DFT results

SevenNet-l3i5 (machine-learned potential) predicts that cubic ZnCuHfMg (space group No. 216) has a volume of 16.7 Å³ per atom.
DFT-HSE06 gives orthorhombic Ga₃In₂As₅ (space group No. 44) a calculated smallest direct gap of 0.753 eV. When Ga0.6In0.4As (alloy, F-43m) is measured, the band gap is 0.9 eV (polycrystal, direct, n-type, extrapolated to 0 K, optical absorption).
DFT (LDA) predicts that hexagonal zirconium dialuminide (ZrAl₂) (space group No. 191) (remark: doubtful) has a mean Fermi velocity of 6.361 10⁵ m/s.
r2SCAN+D4 gives monoclinic K₂HOCl (space group No. 11) (+2% axial strain in the [001] direction) a lowest optical phonon at the zone centre (negative if imaginary) of 57.32 cm⁻¹, a mean electronic relative permittivity of 2.281 and a long-wavelength refractive index (mean over directions) of 1.510.
rev-vdW-DF2 predicts that tetragonal Cu₂Mo (space group No. 123) (remark: doubtful: it includes the strain energy of another functional's geometry) has an energy of formation of 0.82 eV per atom.
DFT-PBEsol gives tetragonal Mg₂NaRbP₂ (space group No. 99) (remark: doubtful) a static permittivity of 13.8.
r2SCAN+SOC predicts that L12 CrPt3 (space group Pm-3m) (+0.75% biaxial strain in the (110) plane) has a net moment of 0.75 μB per atom. Experimentally, CrPt3 (Pm-3m) has a net moment of 0.63 μB/atom (from the magnetisation, on an annealed alloy).
DFT-PBEsol predicts that tetragonal V₂Ta (space group No. 139) has a resistivity times mean free path, ρλ (in the basal plane) of 4.487 10⁻¹⁶ Ω m² and a resistivity times mean free path, ρλ (along c) of 8.370 10⁻¹⁶ Ω m².
DFT-HSE06 predicts that trigonal Zn₄HgMg₃Te₈ (space group No. 156) (remark: doubtful: it includes the strain energy of another functional's geometry) has an energy of formation of -0.71 eV per atom.
PET-OMAD-S (machine-learned potential) predicts that orthorhombic SnZnCuTi (space group No. 47) has an energy of formation of -0.24 eV per atom.
DFT-PBEsol gives YScF6 (space group Fm-3m) (remark: doubtful) a mean electron mass of 1.90 electron masses.
optB88-vdW gives tetragonal Ni₂SrSi₂ (space group No. 139) (-3.6% (001) biaxial strain) a volume of 16.5 Å³ per atom.
rigid-ion Morse (force field) gives orthorhombic titanium orthosilicate (TiSiO₄) (space group No. 20) a volume of 20.0 Å³ per atom.
DFT-PBEsol predicts that Sc2RuPd (space group P4/mmm) has an energy of formation of -0.80 eV per atom.
DFT-HSE06 predicts that rhombohedral ZnCdBe₂Se₄ (space group No. 160) has a volume of 21.3 Å³ per atom.
DFT-HSE06 gives monoclinic HfK₂F₄BrCl (space group No. 8) (remark: doubtful: it includes the strain energy of another functional's geometry) an energy of mixing from K2HfF4Cl2 and K2HfF4Br2 in the C2/m structure of 7.392 meV/atom.